EuZn2P2 in P-3m1 by r²SCAN+rVV10 => total magnetic moment per atom 1.40 μB per atom; vs experiment: saturation moment per atom 1.4 μB (trigonal anti-La2O3 (CaAl2Si2) type, single crystal, in a saturating field, magnetisation versus field)
Fe7C3 in Pnma by optB86b-vdW => total magnetic moment per atom 1.17 μB per atom
tongbaite (trichromium dicarbide) by r²SCAN+D3 (remark: in its own antiferromagnetic order) => total magnetic moment per atom 0.00 μB per atom
Ba2GdNbO6 in I4/m by DFT (LDA) => total magnetic moment per atom 0.70 μB per atom
trigonal iron dibromide (FeBr$_2$) in P$\bar{3}$m1, trigonal by PBE+U (remark: in its own antiferromagnetic order) => total magnetic moment per atom 0.00 μB per atom; vs experiment: saturation moment per atom 1.416 μB (in a saturating field, 4.2 K, magnetization above the metamagnetic transition at 3.15 T)
pyrite-type manganese ditelluride by HSE06+D3 (remark: D3 may have made this false; in its own antiferromagnetic order) => total magnetic moment per atom 0.00 μB per atom
hexagonal Pb$_3$Y$_5$ in P6$_3$/mcm, hexagonal by r²SCAN+rVV10 => total magnetic moment per atom 0.04 μB per atom
orthorhombic NiGd in Cmcm, orthorhombic by BEEF-vdW (remark: in its own antiferromagnetic order) => total magnetic moment per atom 0.00 μB per atom; vs experiment: saturation moment per atom 3.7 μB (bulk magnetization)
NiPS3 in C2/m by r²SCAN-L (remark: in its own antiferromagnetic order) => total magnetic moment per atom 0.00 μB per atom
Co3Al2Si3O12 in Ia-3d by revPBE (remark: in its own antiferromagnetic order) => total magnetic moment per atom 0.00 μB per atom
alpha-IrV in Cmmm, orthorhombic by DFT (LDA) => total magnetic moment per atom 0.00 μB per atom
bcc elemental iron in Im$\bar{3}$m, cubic by DFT (LDA) => total magnetic moment per atom 2.02 μB per atom; vs experiment: saturation moment per atom 2.221 μB (0 K)
cubic Al$_{20}$V$_2$La in Fd$\bar{3}$m, cubic by revPBE => total magnetic moment per atom 0.00 μB per atom
PbO-type iron monoselenide by MS2 (remark: in its own antiferromagnetic order) => total magnetic moment per atom 0.00 μB per atom
marcasite-type iron diselenide by rev-vdW-DF2 => total magnetic moment per atom 0.00 μB per atom
hcp Gd in P63/mmc by HSE06+D3 => total magnetic moment per atom 7.88 μB per atom; vs experiment: saturation moment per atom 7.55 μB (literature value for single crystal)
A15 V3Si in Pm-3n by DFT (PBEsol) => total magnetic moment per atom 0.00 μB per atom
C15 HfZn2 in Fd-3m by B3LYP => total magnetic moment per atom 0.32 μB per atom
tetragonal yttrium chromate(V) (YCrO$_4$) in I4$_1$/amd, tetragonal by SCAN => total magnetic moment per atom 0.17 μB per atom
spinel manganous ferrite by DFT (r2SCAN) => total magnetic moment per atom 0.71 μB per atom; vs experiment: saturation moment per atom 0.714 μB (spinel)
spinel cobaltosic oxide by optB86b-vdW (remark: in its own antiferromagnetic order) => total magnetic moment per atom 0.00 μB per atom
monoclinic Al$_{13}$Fe$_4$ by hybrid DFT (HSE06) => total magnetic moment per atom 0.00 μB per atom
α-nickel sulphide in P6$_3$/mmc, hexagonal by DFT (PBE) => total magnetic moment per atom 0.00 μB per atom
CeVO4 in I41/amd by DFT (LDA) => total magnetic moment per atom 0.17 μB per atom